{"formula": "ScTa3Ag4", "sg": "I4mm", "xc": "DFT (PBEsol)", "formation enthalpy [eV/atom]": 0.13}
{"formula": "NbCu2", "sg": "P6/mmm", "xc": "HSE06 hybrid DFT", "formation enthalpy [eV/atom]": 0.02}
{"formula": "Hf2As", "sg": "I4/mmm", "xc": "r²SCAN+SOC", "formation enthalpy [eV/atom]": -0.62}
{"formula": "MgZn2O3", "sg": "P-3m1", "xc": "DFT (PBEsol)", "formation enthalpy [eV/atom]": -1.86}
{"formula": "NbPdGe", "sg": "P-62m", "xc": "AM05", "formation enthalpy [eV/atom]": -0.53}
{"formula": "Sc2MnOs2Sn", "sg": "P-3m1", "xc": "DFT-LDA", "remark": "doubtful: it includes the strain energy of another functional's geometry", "formation enthalpy [eV/atom]": -0.11}
{"formula": "BaCaCu2Ag2", "sg": "P-3m1", "xc": "r²SCAN+SOC", "formation enthalpy [eV/atom]": -0.14}
{"formula": "K2CdSnBi2", "sg": "P3m1", "xc": "r2SCAN meta-GGA", "formation enthalpy [eV/atom]": -0.31}
{"formula": "Cu3Pt", "sg": "R-3m", "xc": "optB86b-vdW", "remark": "doubtful: it includes the strain energy of another functional's geometry", "formation enthalpy [eV/atom]": -0.03, "observed": "Cu3Pt (Pm-3m): formation enthalpy = -43.2 kJ/mol"}
{"formula": "Sr5MgO6", "sg": "C2/m", "xc": "r²SCAN+D3(BJ)-ATM", "formation enthalpy [eV/atom]": -2.91}
{"formula": "BaLa2Cu", "sg": "P4mm", "xc": "WC", "formation enthalpy [eV/atom]": 0.04}
{"formula": "Na2ZnSiSe4", "sg": "I-42m", "xc": "r2SCAN meta-GGA", "formation enthalpy [eV/atom]": -0.94}